C5H9ClN6O2 in P21 by r²SCAN+rVV10 => average volume per atom 10 Å3/atom; vs experiment: volume 10.44 Å³/atom (173 K, diffraction)
Sc₃Se₂ in R-3m, no. 166 by DFT-r2SCAN => average volume per atom 22 Å3/atom
Rb2PbUO6 in Fm-3m by DFT-r2SCAN => average volume per atom 16 Å3/atom
ThSi2-type BaGe₂ by DFT-r2SCAN => average volume per atom 28 Å3/atom; vs experiment: volume 27.76 Å³/atom (diffraction)
Zr2ZnAl2 in C2/m by DFT-r2SCAN => average volume per atom 19 Å3/atom
Pt₃Co₇ in C2/m, no. 12 by DFT-r2SCAN => average volume per atom 12 Å3/atom
CaCO₃ in Pnma, no. 62 by DFT-r2SCAN => average volume per atom 12 Å3/atom; vs experiment: volume 11.36 Å³/atom (diffraction)
Fe₄MgSc in F-43m, no. 216 by DFT-r2SCAN => average volume per atom 15 Å3/atom
Al₂Y₃La in Pmc2₁, no. 26 by DFT-r2SCAN => average volume per atom 28 Å3/atom
TiCu7Al5 in Imm2 by DFT-r2SCAN => average volume per atom 13 Å3/atom
AlNi₂Mg in Fm-3m, no. 225 by DFT-r2SCAN => average volume per atom 13 Å3/atom
Cr₂Tl₃Cl₇ in I4/mmm, no. 139 by r²SCAN+U+rVV10 => average volume per atom 26 Å3/atom
Li2Cu2(SO4)3 in C2/c by r²SCAN+U => average volume per atom 11 Å3/atom
Fe₂La₂Ge₂C in C2/m, no. 12 by DFT-r2SCAN => average volume per atom 19 Å3/atom
FeRh4PdGa2 in P4/mmm by DFT-r2SCAN => average volume per atom 14 Å3/atom
SnY₂CaN in P4/mmm, no. 123 by DFT-r2SCAN => average volume per atom 22 Å3/atom